Calculated properties

crystal  space group  case  measured  theory  remark  result
tellurium trioxide  R-3c, no. 167  at 10 GPa  TeO3 (R-3c) at ambient pressure: volume 11.27 Å³/atom (diffraction)  PBE  -  atomic volume 11.1 Å³ per atom
FeMnNi6  P4/mmm, no. 123  +2% uniaxial strain along [001]  -  LDA  -  lattice parameter a 4.858 Å; unit-cell parameter c 3.524 Å; calculated density 9.244 g/cc; nearest-neighbor distance averaged over all atoms 2.421 Å; shortest bond length from Ni to its first coordination sphere 2.413 Å; longest Ni bond length in the first coordination shell 2.469 Å
Mn5Si3-type Si3Zr5  P63/mcm, no. 193  -  -  LDA  -  average DOS within approximately ±0.4 eV of the Fermi level 0.546 states/eV per atom
Hf4C3N  Pm-3m  -  -  PET-OMat-S (machine-learned potential)  -  bulk modulus B0 246 GPa
CuAu-ordered AlAs2Ga  -  -2% biaxial strain in the (001) plane  -  GFN1-xTB (tight binding)  -  atomic volume 22.4 Å³ per atom
Ge3Si2Sn5  Cm, no. 8  +1% biaxial strain in the (001) plane  -  PBE  -  atomic volume 29.5 Å³ per atom
wurtzite lithium chloride  -  +1.6% uniaxial strain along [0001], other dimensions held  unstrained LiCl (Fm-3m): electronic permittivity 2.78  PBE  -  lowest ω_opt(Γ) (< 0 if imaginary) 71.94 cm^-1; average high-frequency dielectric constant 2.442
CoAl2Ni  Cm  -  -  PBE  doubtful: it includes the strain energy of another functional's geometry  enthalpy of formation -0.51 eV/atom
Ga2AlP3  P3m1  -  -  PBEsol  -  computed band gap Eg 1.41 eV
4H-silicon carbide  -  -  SiC (R3m): volume 10.33 Å³/atom (diffraction)  PBEsol  -  atomic volume 10.3 Å³ per atom
AlGa5N6  P3m1, no. 156  -0.5% uniaxial strain along [11-20]  -  GFN1-xTB (tight binding)  -  strain energy per atom 0.146 meV per atom; σ (uniaxial, tension positive) -0.733 GPa
Bi2Ge2Te5  R3m, no. 160  +0.75% biaxial strain in the (0001) plane  unstrained Bi2Ge2Te5 (trigonal, P-3m1): density 7.244 g/cm³ (from X-ray cell)  rev-vdW-DF2  -  lattice parameter a 4.315 Å; unit-cell parameter c 53.77 Å; calculated density 6.902 g/cc; nearest-neighbor distance averaged over all atoms 2.989 Å; shortest bond length from Ge to its first coordination sphere 2.847 Å; longest Ge bond length in the first coordination shell 2.856 Å
half-Heusler YPdBi  F-43m  -  -  PBE  -  isotropic shear modulus μ (Hill approximation) 36.80 GPa; modulus of elasticity (Hill average) 95.50 GPa; single-crystal elastic constant C11 124.4 GPa; single-crystal elastic constant C12 55.66 GPa; single-crystal elastic constant C44 38.52 GPa; ν (Hill average) 0.297
boron nitride  F-43m, no. 216  at 4.5 GPa  BN (F-43m) at ambient pressure: volume 5.91 Å³/atom (diffraction)  PET-OMat-S (machine-learned potential)  -  atomic volume 5.9 Å³ per atom
Br3RbV  P63/mmc, no. 194  -  -  PBE  -  magnetic moment per atom 0.60 Bohr magnetons per atom
NaSr2TaS6  Fm-3m  -  -  PW91  doubtful: it includes the strain energy of another functional's geometry  enthalpy of formation -1.26 eV/atom
D022 tantalum trialuminide  -  -  -  PBEsol  -  average DOS within approximately ±0.2 eV of the Fermi level 0.158 states/eV per atom; mean magnitude of the group velocity on the Fermi surface 3.498 10⁵ m/s; isotropically averaged Drude plasma energy 1.983 eV; Drude ħω_p (ab-plane component) 1.935 eV; unscreened plasma frequency along c 2.076 eV; product of resistivity and electron mean free path, averaged over directions 49.70 10⁻¹⁶ Ω m²
MoS5SeW2  Cm, no. 8  +2% uniaxial strain along [010], other dimensions held  -  PBE+D3(BJ)  -  orientationally averaged effective hole mass (harmonic average) 0.654 m_e; strain energy per atom 4.786 meV per atom; σ (uniaxial, tension positive) 4.384 GPa
rock-salt ScN  Fm-3m  -  volume 11.46 Å³/atom (diffraction)  PBE  -  atomic volume 11.5 Å³ per atom
GaPt7  Fm-3m  on the lattice of LiPt7  -  PBEsol  -  nearest-neighbor distance averaged over all atoms 2.738 Å; average distance from the Ga site to its 12 nearest neighbors 2.738 Å
YInN2  P4/mmm  -  -  PBE  -  isotropic shear modulus μ (Hill approximation) 99.30 GPa; modulus of elasticity (Hill average) 244.3 GPa; single-crystal elastic constant C11 296.2 GPa; single-crystal elastic constant C12 63.24 GPa; single-crystal elastic constant C13 93.41 GPa; single-crystal elastic constant C33 266.2 GPa
AlLaO6PbTi  P42/mmc, no. 131  -1% biaxial strain in the (001) plane  -  r2SCAN  -  lattice parameter a 5.391 Å; unit-cell parameter c 7.854 Å; calculated density 7.522 g/cc; nearest-neighbor distance averaged over all atoms 2.066 Å; shortest bond length from Ti to its first coordination sphere 1.928 Å; longest Ti bond length in the first coordination shell 1.964 Å
TiPt3Si4  Pm  -  -  PBE  -  average DOS within approximately ±0.2 eV of the Fermi level 0.569 states/eV per atom
fluorite-type CoSi2  Fm-3m  +2% biaxial strain in the (001) plane, other dimensions held  -  PBEsol  without LO-TO splitting  highest Γ-point phonon frequency 328 cm^-1
CoNiCu2  Pmm2  +1.5% uniaxial strain along [001]  -  PBE  -  lattice parameter a 2.479 Å; cell parameter along the b axis 4.211 Å; unit-cell parameter c 4.428 Å; calculated density 8.792 g/cc; nearest-neighbor distance averaged over all atoms 2.479 Å; shortest bond length from Co to its first coordination sphere 2.479 Å
C2NbTa  P-3m1, no. 164  on the lattice of TaMoC2  -  PBE+SOC  -  average DOS within approximately ±0.2 eV of the Fermi level 0.682 states/eV per atom; mean magnitude of the group velocity on the Fermi surface 3.614 10⁵ m/s
ZrW2TiSi4  Pmm2  -  -  LAK  doubtful: it includes the strain energy of another functional's geometry  enthalpy of formation -0.12 eV/atom
GeSi3  P-4m2, no. 115  -1% biaxial strain in the (100) plane  -  PBE  -  computed Eg (direct) 0.520 eV
B2 RuTi  -  -  volume 14.42 Å³/atom (diffraction)  r2SCAN  -  atomic volume 14.5 Å³ per atom
Li3Ni2O6Sb  C2/c, no. 15  -  Li3Ni2O6Sb (C2/m): volume 9.40 Å³/atom (298 K, diffraction)  MACE-MPA-0 (machine-learned potential)  -  atomic volume 10.0 Å³ per atom
PtS2Se2Sn  P2/m, no. 10  -  -  HSE06@PBE  -  computed Eg (direct) 1.075 eV
SSe3W2  P-6m2, no. 187  -  -  HSE06  doubtful: it includes the strain energy of another functional's geometry  ΔE relative to the P-3m1 ordered structure (20% unlike pairs) 1.355 meV per atom